compound	space group	system	functional	remark	result	expt.
Al₃Co	#194	neutral Al-on-Co antisite (Al_Co), 32-atom cell	optB88-vdW	-	density of states within about 0.4 eV of the Fermi level 0.336 states/eV per atom	-
Ge₅Si₇	#115	Al incorporated on the Si sublattice (Al_Si) (site 1 of 4), 1 in 28	HSE06	-	substitution energy 0.68 eV	-
In₆AsSb₅	#38	neutral In-on-Sb antisite (In_Sb) (next to 6 In and 2 Sb), 24-atom cell, from the pure elements	HSE06	doubtful: it includes the strain energy of another functional's geometry	formation energy 0.23 eV	-
PtSTe	#6	Bi incorporated on the Te sublattice (Bi_Te) (site 1 of 4), 1 in 8	r²SCAN+SOC	-	density of states within about 0.4 eV of the Fermi level 0.248 states/eV per atom	-
Al₂Pd₂La	#129	neutral Pd-on-Al antisite (Pd_Al) (4-fold site), 30-atom cell, from the pure elements	SevenNet-0 (machine-learned potential)	-	formation energy 0.38 eV	-
Co₂V	#12	-	PBEsol	-	density of states within about 0.4 eV of the Fermi level 1.388 states/eV per atom; spin polarisation near the Fermi level -28.61 %; largest spin moment on one atom 0.759 μB	-
NiSeS	-	atomically thin sheet	LDA	-	density of states within about 0.4 eV of the Fermi level 0.474 states/eV per atom	-
La2Pd3InGa4	C222	Al substituting for Ga (site 1 of 3), 1 in 12	SevenNet-0 (machine-learned potential)	doubtful: it relaxed to a cell whose proportions differ from the given one's by over 8%	substitution energy -0.21 eV	-
tetragonal Cu₃AsS₄	-	Fe incorporated on the Cu sublattice (Fe_Cu) (site 1 of 2), 1 in 12	PBEsol	-	substitution energy 0.06 eV	-
fluorite-type CoSi₂	#225	Be incorporated on the Si sublattice (Be_Si), 1 in 32	r²SCAN+rVV10	-	density of states within about 0.4 eV of the Fermi level 0.391 states/eV per atom	-
CrLiCs₂Br₆(101̄0)	#164	12.9 Å film	HSE06	-	electron affinity 3.38 eV	-
GaInMg₂	#123	neutral In-on-Mg antisite (In_Mg), 32-atom cell	PBEsol	-	density of states within about 0.4 eV of the Fermi level 0.370 states/eV per atom	-
Mg2Au9Zn	P4/mmm	neutral B interstitial, 24-atom cell	r2SCAN	-	density of states within about 0.4 eV of the Fermi level 0.271 states/eV per atom	-
Cu₈Ag	#148	-	PBEsol	-	density of states within about 0.2 eV of the Fermi level 0.301 states/eV per atom	-
Co₂NiGe₂	#51	Ga incorporated on the Co sublattice (Ga_Co) (10-fold site), 1 in 12	PBEsol	-	density of states within about 0.4 eV of the Fermi level 0.666 states/eV per atom	-
ZrCoGe	P4/nmm	(001) surface, 12.8 Å film	TM	doubtful: it includes the strain energy of another functional's geometry	surface energy 1.70 J/m2	-
SnS(010)	#19	14.8 Å film	HSE06	-	computed smallest direct gap 1.625 eV	bulk SnS (orthorhombic puckered-layer (Pmcn), Pnma): smallest direct gap 1.28 eV (300 K, polarized reflection/transmission)
Mn₆BSiGe	#174	-	r2SCAN	-	formation energy -0.28 eV/atom	-
In₂CaTe₄	#66	Br incorporated on the Te sublattice (Br_Te) (site 2 of 2), 1 in 16	r2SCAN	-	lattice constant a 7.282 Å; lattice constant b 11.49 Å; lattice constant c 11.61 Å; mean distance from the doped site to its 2 nearest neighbours 3.073 Å; change in volume per atom -0.534 %	-
Al₁₀Cu₂Pt₃	#139	neutral Al-on-Pt antisite (Al_Pt) (site 1 of 2), 30-atom cell	r2SCAN	-	density of states within about 0.4 eV of the Fermi level 0.318 states/eV per atom	-
WC-type MoN	-	La incorporated on the Mo sublattice (La_Mo), 25% La	r2SCAN	-	density of states within about 0.4 eV of the Fermi level 0.341 states/eV per atom	-
Bi₇Hf₄Sb	#121	-	OFR2	-	computed band gap 0.00 eV	-
SbSe₂	#12	atomically thin sheet, 1 layer	LDA+SOC	-	computed smallest direct gap 1.323 eV	-
Au₄LaBa	-	film with its surfaces parallel to the (112̄0) planes, about 7 Å thick (on the ordered crystal's own axes), with Pt for the outermost Au	PBEsol	-	work function 3.65 eV	-
Zr₈NO₂	#164	-	r²SCAN+D3(BJ)	-	formation energy -1.42 eV/atom	-
PtNi₃Co₄W₄Ti₄	#71	-	PBEsol	-	formation energy -0.17 eV/atom	-
CaMoO4	C2/m	-	HSE06	-	computed widest gap near the Fermi level 5.669 eV; computed gap between filled and empty levels 5.669 eV	CaMoO4 (I41/a): band gap 4.76 eV (single crystal, optical absorption edge)
ReCs₃O₄	#121	-	MACE-MPA-0 (machine-learned potential)	without LO-TO splitting	highest zone-center phonon 785 cm-1	-
Hf2N2O	P21/m	(010) surface, 6.8 Å film	BEEF-vdW	-	ionization potential 4.56 eV	-
Al₃BAs₂P₂	#8	-	r2SCAN	-	formation energy -0.45 eV/atom	-
TiHf₃S₆Se₂	#8	atomically thin sheet, 1 layer	HSE06+D3	-	cleavage energy 0.24 J/m2	-
Cr₃C₂	#63	-	BEEF-vdW	-	density of states within about 0.4 eV of the Fermi level 0.798 states/eV per atom	-